Computed values

Within r2SCAN meta-GGA, Ga3Al3As5Sb (#8) is found to have a volume of 23.8 Å³/atom.
Within r2SCAN meta-GGA, CaTiO3 (#160) is found to have a volume of 11.6 Å³/atom. Measurements on CaTiO3 (Pnma) find a volume of 11.17 Å³/atom (298 K, diffraction).
Within PET-MAD-S 1.6 (machine-learned potential), Ti2AlN (P63/mmc) (-3% biaxial strain in the (0001) plane) is found to have a volume of 12.6 Å³/atom.
ordered AlP0.5As0.5 (#156) (ε_[0001] = -2.4%, uniaxial) was studied in DFT (PBEsol), where its volume equals 21.4 Å³/atom.
HfTiSi2 (P21/m) (+1% uniaxial strain along [010]) was studied in DFT (PBE), where its volume equals 16.1 Å³/atom.
Mg4OsN4 (#215) was studied in DFT (PBEsol), where its volume equals 12.4 Å³/atom.
Within PET-OMat-S (machine-learned potential), RuAl2 (I4/mmm) is found to have a volume of 14.0 Å³/atom.
Cs5RbBr6 (P-3m1) was studied in SevenNet-0 (machine-learned potential), where its volume equals 49.2 Å³/atom.
Within MACE-MPA-0 (machine-learned potential), MnFe5Ni6 (P4/mmm) is found to have a volume of 11.4 Å³/atom.
Li4H4SeSO10 (P1) (-0.5% uniaxial strain along [100]) was studied in DFT (PBEsol), where its volume equals 10.7 Å³/atom.
Within PET-MAD-S 1.6+D3(BJ) (machine-learned potential), Bi8Te9 (#166) is found to have a volume of 34.9 Å³/atom. In the lab, it shows a volume of 34.02 Å³/atom (diffraction).
Li8SiGeO8 (#38) was studied in PET-OMAD-S (machine-learned potential), where its volume equals 9.2 Å³/atom.